Simulation summary

At the B1WC level, silver manganese zirconium sulfide (AgMnZrS4) [Imma, #74] (remark: not the ground state) shows a magnetic moment per atom of 0.57 Bohr magnetons per atom.

At the PBEsol level, the (100) surface of W-Pt compound WPt3 [Pmmn, #59] (6.8 Å film) shows a vacuum work function of 5.33 eV.

At the r2SCAN level, the (11-20) surface of Fe-Ni compound Fe4Ni3 [R3m, #160] (6.2 Å film) shows a nearest-neighbor distance averaged over all atoms of 2.405 Å, a slab thickness d between the centres of the outermost atoms of 5.147 Å and a closest atom–atom distance of 2.312 Å.

According to PET-OMAD-S (machine-learned potential), the (110) surface of Ca-Ir-Ga-Sn compound CaIrGaSn [Cmc21, #36] (11.8 Å film) has a surface energy γ of 1.17 J m⁻².

According to r²SCAN+D3(BJ)-ATM, zirconium telluride (Zr3Te) [P4/mmm, #123] has a mean atomic volume of 22.2 Å³ per atom.

At the HISS level, scandium indium sulfide (ScInS3) [Cmc21, #36] shows a calculated minimum direct band gap of 3.411 eV and a hole effective mass mh* harmonically averaged over directions of 0.782 m_0.

According to LDA, a film, in (001) orientation, of VP4 (vanadium tetraphosphide) (about 8 Å thick, with As for the outermost P) has an average DOS within approximately ±0.2 eV of the Fermi level of 0.504 states/eV per atom.

According to r2SCAN, the (010) surface of CrCo5 [Cm] (7.4 Å film) (remark: doubtful: the cells may be in different spin or electronic states, so their differences needn't come from the stated change) has a magnetic moment per atom of 1.70 Bohr magnetons per atom.

At the HISS level, a vanadium-for-molybdenum substitution in hafnium molybdenum oxide (Hf2MoO6) [P-1, #2] (1 in 4) (remark: doubtful) shows a calculated maximum bandgap in the neighbourhood of the Fermi energy of 1.948 eV.

According to LDA, a chromium-for-iron substitution (site 1 of 3) in Fe-Pt-Pd-Ni compound Fe6Pt3PdNi2 [P4/mmm, #123] (16.7% Cr) has an average DOS within approximately ±0.4 eV of the Fermi level of 1.042 states/eV per atom, a spin polarization near EF of -19.89 %, a net magnetic moment of the simulation cell (spin only) of 14.97 μ_B and a maximum local spin moment of 2.633 μ_B.

At the HSE06 level, the Cd2STe(11-20) surface [R3m, #160] (4.4 Å film) shows a calculated band gap Eg of 2.93 eV.

At the vdW-DF level, the (100) surface of scandium iron germanide (ScFeGe) [I4/mmm, #139] (7.8 Å film) shows a vacuum work function of 3.63 eV.

At the r²SCAN+D3(BJ)+SOC level, the Sc-Au-Zn-Sn compound Sc3Au3ZnSn2 [Amm2, #38] (remark: doubtful: it includes the strain energy of another functional's geometry) shows a ΔE_mix vs. P-62m ScAuSn and P-62m ScAuZn of -36.38 meV atom⁻¹.

At the r²SCAN+rVV10 level, a neutral copper-on-indium antisite defect in copper indium aluminum oxide (CuInAl4O8) [F-43m, #216] (56-atom cell) shows a net magnetic moment of the simulation cell (spin only) of 2 μ_B and a maximum local spin moment of 0.374 μ_B.

At the PET-OMAD-S (machine-learned potential) level, the (001) surface of LiAlH4 [I41/a] (13.0 Å film) shows a surface energy γ of 0.23 J m⁻².

According to HSE06, a neutral lead-on-tellurium antisite defect (site 2 of 2) in Pb4SeTe3 [Cmmm, #65] (32-atom cell) (remark: doubtful: a hybrid seldom loses a moment, so this one has probably kept a false state from its start) has a calculated energy separation between the highest filled and lowest empty states of 0.000 eV, a net magnetic moment of the simulation cell (spin only) of 0.000 μ_B and a maximum local spin moment of 0.000 μ_B.

At the r2SCAN level, Na4La2TcReN8 [C2, #5] shows a strong optical absorption onset E_onset at 10 μm⁻¹ of 2.354 eV, a reflectivity R(λ = 589 nm) of 25.72 %, a refractive index at 589 nm of 3.050, an imaginary refractive index (589 nm) of 0.146, a refractive index at 193 nm of 2.098 and an imaginary refractive index (193 nm) of 1.309.

According to SevenNet-0 (machine-learned potential), lanthanum nickel oxide (LaNiO3) [C2/c, #15] (remark: doubtful) has a mean atomic volume of 11.7 Å³ per atom. Experimentally, LaNiO3 (R-3c) has a volume of 11.30 Å³/atom (diffraction).

At the HSE06+D3(BJ) level, a nanosheet of TaPtSe3Te [Cm, #8] (1 layer) shows a calculated band gap Eg of 0.00 eV.

According to mBEEF, Au5BiS4 [P-1] (remark: doubtful: the gap is so narrow that the bands may be crossed or inverted) has a calculated band gap Eg of 0.13 eV.

According to HSE06, barium gold oxide (Ba5Au2O8) [I4/mmm, #139] has a mean atomic volume of 17.4 Å³ per atom.

At the HISS level, a film, in (100) orientation, of Ir-Cu compound IrCu (about 11 Å thick ({111} on the underlying cubic axes), with Ag for the outermost Cu) shows a vacuum work function of 5.11 eV.

At the PET-OMAD-S (machine-learned potential) level, Sc4N2Se3 [C2/m] shows a frequency of the lowest Γ-point optical mode (negative values denote imaginary frequencies) of 87.49 1/cm.

According to r2SCAN, Ta6CN5 [Amm2, #38] has a theoretical density of 14.01 g/cm3, a nearest-neighbor distance averaged over all atoms of 2.084 Å, a unit cell dimension a of 5.829 Å, a unit-cell parameter b of 9.107 Å, a lattice parameter c of 5.213 Å and a mean interatomic distance between nitrogen and its 5 nearest neighbouring atoms of 2.150 Å.